When Pb2GeSn (space group Pmm2) (at 1.5 GPa) is calculated with hybrid DFT (HSE06), the volume is 33.9 Å³ per atom.

We ran LDA+U on cubic ZnO₂ (+3% biaxial strain in the (001) plane) and found that its volume is 8.8 Å³ per atom.

We ran r²SCAN+SOC on orthorhombic CsKMg₂SbAs (space group No. 44) and found that its volume is 32.6 Å³ per atom.

When CaRhO6I (space group P312) is calculated with LAK, the volume is 13.1 Å³ per atom.

We ran DFT (r2SCAN) on pyrochlore Lu2Ti2O7 (space group Fd-3m) (+0.5% biaxial strain in the (001) plane) and found that its volume is 11.4 Å³ per atom.

We ran DFT (PBEsol) on In4NPAs2 (space group Amm2) and found that its volume is 23.9 Å³ per atom.

When Sr2ScAgF8 (space group I4/mmm) is calculated with DFT (r2SCAN), the volume is 14.4 Å³ per atom.

We ran DFT (PBEsol) on Ti3SbGa2N2 (space group P3m1) and found that its volume is 15.1 Å³ per atom.

When CsKNaSb (space group P-3m1) is calculated with vdW-DF3-opt2, the volume is 40.3 Å³ per atom.

When trigonal HgZn₃S₄ (space group No. 156) is calculated with DFT (r2SCAN), the volume is 21.0 Å³ per atom.

When rhombohedral B₂NP (space group No. 160) (+0.75% biaxial strain in the (0001) plane) is calculated with SOGGA, the volume is 8.7 Å³ per atom.

When rhombohedral Pd₃Si₂ (space group No. 166) (-1.2% biaxial strain in the (0001) plane) is calculated with DFT (r2SCAN), the volume is 14.1 Å³ per atom.

We ran TM on orthorhombic NbPd₂ (space group No. 71) and found that its volume is 15.4 Å³ per atom.

We ran r²SCAN+SOC on orthorhombic NbCuNi₆ (space group No. 65) (at 8 GPa) and found that its volume is 11.0 Å³ per atom.

We ran vdW-DF2 on orthorhombic SrSn₄S₅ (space group No. 71) and found that its volume is 28.1 Å³ per atom.

We ran DFT-LDA on rhombohedral Ge₇Si₃ (space group No. 160) and found that its volume is 21.1 Å³ per atom.

When Ti4Ag (space group I4/mmm) is calculated with DFT (PBEsol), the volume is 16.6 Å³ per atom.

When trigonal In₃NAs₂ (space group No. 156) is calculated with SG4, the volume is 23.5 Å³ per atom.

When Ta3ZrW2 (space group P4/mmm) (+3% uniaxial strain along [001]) is calculated with DFT (r2SCAN), the volume is 18.2 Å³ per atom.

When Ba2HfTaO6 (space group Fm-3m) is calculated with rMS-RPBEl, the volume is 14.3 Å³ per atom.

When tetragonal AlBP₂ (space group No. 115) (+0.5% biaxial strain in the (001) plane) is calculated with DFT (PBEsol), the volume is 15.8 Å³ per atom.

When SrTa2O6 (space group P-31m) is calculated with DFT-LDA, the volume is 13.8 Å³ per atom. Experimentally, SrTa2O6 (Pnma) has a volume of 13.12 Å³/atom (diffraction).

We ran rVV10 on monoclinic Ni₂BiPTe₂ (space group No. 6) and found that its volume is 22.8 Å³ per atom.

When tetragonal BaPdZnAs₂ (space group No. 119) is calculated with DFT (r2SCAN), the volume is 22.3 Å³ per atom.

We ran DFT (r2SCAN) on rhombohedral Ga₂Al₂BSb₅ (space group No. 160) and found that its volume is 27.0 Å³ per atom.

We ran PET-OMAD-S+D3(BJ) (machine-learned potential) on tetragonal BaAu₂O₄ (space group No. 88) and found that its volume is 14.7 Å³ per atom. Experiment gives it a volume of 15.14 Å³/atom (diffraction).

We ran DFT (r2SCAN) on monoclinic CsKCdO₂ (space group No. 12) and found that its volume is 21.9 Å³ per atom.

When monoclinic WO₃ (space group No. 14) is calculated with hybrid DFT (HSE06) (remark: doubtful), the volume is 13.8 Å³ per atom. As measured, WO3 (P4/nmm) has a volume of 13.83 Å³/atom (diffraction).

When cubic Mg₂GeSe₄ (space group No. 227) (at 1.5 GPa) is calculated with mBEEF, the volume is 22.6 Å³ per atom.

When orthorhombic RuP (space group No. 62) is calculated with r²SCAN+rVV10, the volume is 13.3 Å³ per atom.

When HfNb3N4 (space group I4/mmm) is calculated with DFT (r2SCAN), the volume is 11.0 Å³ per atom.

We ran PET-OMat-S (machine-learned potential) on orthorhombic MgSn₃Se₄ (space group No. 65) and found that its volume is 26.3 Å³ per atom.